DFT results

crystal	space group	system	theory	volume [Å3/atom]	observed
Ba3SnHf2O9	P4/mmm, #123	-	r²SCAN	14.4	-
Co3Cu	P-6m2, #187	-	PET-OMat-S (machine-learned potential)	11.1	-
Hf2PtZn	P4mm, #99	-	MACE-MPA-0 (machine-learned potential)	18.1	-
Sc3In2N5	R-3m, #166	-1.5% biaxial strain parallel to (0001)	PBE	11.8	-
Pb7S2Se5	C2/m, #12	-	PBE	29.7	-
cubic ZnTe	-	-0.5% biaxial strain parallel to (001)	PBE	29.4	unstrained ZnTe (F-43m): volume 28.22 Å³/atom (diffraction)
NbMo3S4Se4	Pm, #6	-	PBE+D3(BJ)	18.8	-
In4AsN3	P-43m, #215	ε_[001] = +1.5%, uniaxial	PBEsol	18.3	-